First-principles data

compound & space group & case & method & volume [Å³ per atom] & experiment \\
\hline
SnGeSi2O8 & C2 & -2% biaxial strain in the (010) plane & MACE-MPA-0 (machine-learned potential) & 16 & - \\
AuAsP$_2$S$_7$ & C2 & - & SevenNet-l3i5+D3(BJ) (machine-learned potential) & 22 & - \\
W$_3$NbS$_7$Se & Cm & -2% uniaxial deformation along [100] & GFN1-xTB (tight binding) & 17 & - \\
WSnO4 & P4/mmm & - & MACE-MPA-0 (machine-learned potential) & 11 & WSnO4 (Pnna): volume 13.65 Å³/atom (diffraction) \\
wurtzite AlSb & P63mc & - & SevenNet-0 (machine-learned potential) & 30 & AlSb (F-43m): volume 28.86 Å³/atom (diffraction) \\
Ba2HgFeS4 & P4/mmm & -0.5% biaxial strain in the (110) plane & SevenNet-l3i5 (machine-learned potential) & 29 & - \\
VTiO$_4$ & Cmmm & (100) plane strained biaxially by +0.75% & PBE & 11 & - \\
Ti4CN3 & Cmmm & - & PBE & 10 & - \\
Mg2GeSnN4 & Pc & -1% biaxial strain in the (001) plane & MACE-MPA-0 (machine-learned potential) & 13 & - \\
Ti4Mo2AlSn & R-3m & - & vdW-DF-C09 & 16 & - \\
AgNS$_3$ & R3c & - & PBE & 19 & - \\
Pb$_5$STe$_4$ & I4/mmm & (001) plane strained biaxially by -0.75% & GFN1-xTB (tight binding) & 28 & - \\